Simulation summary

Compound  Symmetry  Functional  Result  experimental value
Sr2Zr2V2O11  #155  HSE06  calculated minimum vertical gap between the valence and conduction bands 4.30 eV; calculated band-gap energy (incl. SOC) 4.28 eV  -
PaAuIn  #216  r2SCAN  calculated minimum vertical gap between the valence and conduction bands 0.31 eV  -
Na2BiNbO6  #146  HSE06  calculated minimum vertical gap between the valence and conduction bands 2.88 eV  -
Ta2WCo3Ga2As  #21  HSE06  calculated minimum vertical gap between the valence and conduction bands 1.01 eV  -
CaZn3Al2Ta2O12  Pn-3  HSE06  calculated minimum vertical gap between the valence and conduction bands 5.64 eV  -
Bi12In19IrO48  #148  r2SCANh  calculated minimum vertical gap between the valence and conduction bands 2.44 eV; calculated band-gap energy (incl. SOC) 2.13 eV; ρ_calc 8.06 g/cm³; decomposition energy (negative if stable) 104 meV/atom  -
Li3LaN2  Ia-3  PBE0  calculated minimum vertical gap between the valence and conduction bands 3.52 eV; ρ_calc 3.96 g/cm³; decomposition energy (negative if stable) 0 meV/atom  -
Bi2Sc2HfSnO12  #35  HSE06  calculated minimum vertical gap between the valence and conduction bands 2.79 eV; calculated band-gap energy (incl. SOC) 2.83 eV  -
Ca4MgO5  #166  HSE06  calculated minimum vertical gap between the valence and conduction bands 5.98 eV  -
AgAlSnSe4  #82  HSE06  calculated minimum vertical gap between the valence and conduction bands 2.13 eV; ρ_calc 4.88 g/cm³; decomposition energy (negative if stable) 2 meV/atom  -
Na8GdGa6Ge5O24(CH4)(BH4)  #3  HSE06  calculated minimum vertical gap between the valence and conduction bands 4.67 eV  -
Ta2O5  #225  HSE06  calculated minimum vertical gap between the valence and conduction bands 4.60 eV; calculated band-gap energy (incl. SOC) 4.52 eV; ρ_calc 4.44 g/cm³; decomposition energy (negative if stable) 128 meV/atom  Ta2O5 (Amm2): band gap 4.0 eV (powder, diffuse reflectance); Ta2O5 (orthorhombic): density 8.02 g/cm³ (theoretical density)
Mg3ZnO4  #12  HSE06  calculated minimum vertical gap between the valence and conduction bands 4.59 eV; ρ_calc 3.79 g/cm³  -
Ca2TiSn(SO4)6  R3  r2SCANh  calculated minimum vertical gap between the valence and conduction bands 3.96 eV; calculated band-gap energy (incl. SOC) 3.94 eV; ρ_calc 2.71 g/cm³; decomposition energy (negative if stable) -2 meV/atom  -
YCoC2  #76  HSE06  calculated minimum vertical gap between the valence and conduction bands 1.11 eV  -
W2Se3S  #62  HSE06  calculated minimum vertical gap between the valence and conduction bands 1.90 eV; calculated band-gap energy (incl. SOC) 1.61 eV  -
BaBeSiO2F4  #11  HSE06  calculated minimum vertical gap between the valence and conduction bands 7.41 eV  -
CuZn2AlS4  #121  HSE06  calculated minimum vertical gap between the valence and conduction bands 3.09 eV  -
Ag2CdGeS4  #82  HSE06  calculated minimum vertical gap between the valence and conduction bands 1.97 eV; calculated band-gap energy (incl. SOC) 1.96 eV  Ag2CdGeS4 (orthorhombic): band gap 2.32 eV; Ag2CdGeS4 (Pna21): band gap 2.32 eV (UV/vis/NIR diffuse reflectance)
Cu2WTe4  P-421c  HSE06  calculated minimum vertical gap between the valence and conduction bands 1.10 eV  -
K7Mo3O13  P-1  r2SCAN+U  calculated minimum vertical gap between the valence and conduction bands 2.03 eV  -
rhombohedral CdTiO3  -  HSE06  calculated minimum vertical gap between the valence and conduction bands 4.76 eV; calculated band-gap energy (incl. SOC) 4.66 eV  CdTiO3 (R-3): band gap 4.03 eV (film, 174.85 nm, UV-Vis transmission), band gap 3.98 eV (film, 125.07 nm, UV-Vis transmission)
K3Mg2SbO6  #12  HSE06  calculated minimum vertical gap between the valence and conduction bands 5.28 eV  -
Rb2HgH4  #70  r2SCANh  calculated minimum vertical gap between the valence and conduction bands 3.47 eV; calculated band-gap energy (incl. SOC) 3.45 eV; ρ_calc 4.06 g/cm³  -
MnTaTe  #216  HSE06  calculated minimum vertical gap between the valence and conduction bands 1.48 eV; calculated band-gap energy (incl. SOC) 1.02 eV  -
Al3VO6  #2  r2SCAN+U  calculated minimum vertical gap between the valence and conduction bands 1.69 eV  -
PbSiC2  #160  r2SCAN  calculated minimum vertical gap between the valence and conduction bands 0.96 eV  -
AlMo(PO4)3  #148  HSE06  calculated minimum vertical gap between the valence and conduction bands 2.89 eV  -
Ca15Zn4BeO20  #1  r2SCANh  calculated minimum vertical gap between the valence and conduction bands 4.13 eV; ρ_calc 3.80 g/cm³; decomposition energy (negative if stable) 78 meV/atom  -
LiCa3SiS3  #217  HSE06  calculated minimum vertical gap between the valence and conduction bands 2.29 eV  -
Si2(CN2)N2  #41  HSE06  calculated minimum vertical gap between the valence and conduction bands 5.86 eV; ρ_calc 2.23 g/cm³; decomposition energy (negative if stable) 99 meV/atom  -
Ca7Bi2TeI6  #162  HSE06  calculated minimum vertical gap between the valence and conduction bands 2.29 eV; calculated band-gap energy (incl. SOC) 1.65 eV; ρ_calc 4.26 g/cm³; decomposition energy (negative if stable) 7 meV/atom  -